DFT results

PBEsol run on Mn2SiWO7 in Cm finished: computed band gap = 1.00 eV
PBEsol run on Ag₂Co₂MnMg in P2₁/m, #11, -0.75% uniaxial strain along [001] finished: computed band gap = 0.00 eV
PBE run on PbBr₂ in P4₂/mnm, #136 finished: computed band gap = 2.55 eV [lab value: PbBr2 (Pnma): optical gap 3.97 eV (8 K, polarized reflectance)]
PBEsol run on NbTaHf₂C₄ in Imm2, #44 finished: computed band gap = 0.00 eV
optB88-vdW run on TiMo2ReTe8 in P-6m2, at 4 GPa finished: computed band gap = 0.00 eV
PBEsol+D3(BJ) run on CdHg3S2Se2 in P3m1 finished: computed band gap = 0.00 eV
PBEsol0 run on CaFCl in P4/nmm, +1.5% biaxial strain in the (001) plane finished: computed band gap = 7.83 eV
HSE06@PBE run on gamma-GaSe in R3m, #160, -1% biaxial strain in the (0001) plane finished: computed band gap = 1.95 eV [lab value: unstrained GaSe (R3m): band gap 2.0 eV]
PBE0 run on wurtzite InSb in P63mc finished: computed band gap = 0.62 eV [lab value: InSb (cubic, F-43m): band gap 0.18 eV (300 K)]
r²SCAN+rVV10 run on MnNa₆Cl₈ in Fm3̄m, #225 finished: computed band gap = 3.70 eV
HSE06@PBE run on Sn₂LiRbCl₆ in P4/mmm, #123, at 3 GPa finished: computed band gap = 0.83 eV
HSE06@PBE run on rock-salt ZnO in Fm-3m finished: computed band gap = 2.44 eV [lab value: ZnO (phase not stated): band gap 3.4 eV (intrinsic, undoped)]
r2SCAN run on NaCl-type LaTe, +0.75% biaxial strain in the (110) plane finished: computed band gap = 0.00 eV [lab value: unstrained LaTe (NaCl type, Fm-3m): band gap 0 eV (a metal, no gap)]
PBE run on AlMo₃ in Fm3̄m, #225, on the lattice of Cu3Al finished: computed band gap = 0.00 eV [lab value: unstrained AlMo3 (Pm-3n): band gap 0 eV (a metal, no gap)]
LAK run on CrB-type RhTh finished: computed band gap = 0.00 eV [lab value: band gap 0 eV (B_f, a metal, no gap)]
r2SCAN run on MoTi₃Si₄ in Pm, #6 finished: computed band gap = 0.00 eV